DFT results

Formula & Space group & Case & Theory & Volume [Å³/atom] & measured \\
\hline
Co3Cu & P-3m1 & - & GGA-PBEsol & 10.6 & - \\
LaTaO4 & Cmc21 & -1.5% biaxial strain in the (001) plane & GGA-PBE & 13.8 & unstrained LaTaO4 (Cmc21): volume = 13.70 Å³/atom (diffraction) \\
Co2Ba2O5 & Ima2, #46 & - & PBE+U & 15.3 & - \\
MoTiS4 & Pm, #6 & - & optB88-vdW & 18.7 & - \\